We ran HSE on β-sodium metavanadate and found that its calculated E$_{g}$ (direct) is 4.71 eV. When NaVO3 (C2/c) is measured, the band gap is 3.1 eV (powder, 295 K, diffuse reflectance).
When ZrLu$_{2}$O$_{5}$ [C2/c] is calculated with HSE, the calculated E$_{g}$ (direct) is 5.96 eV.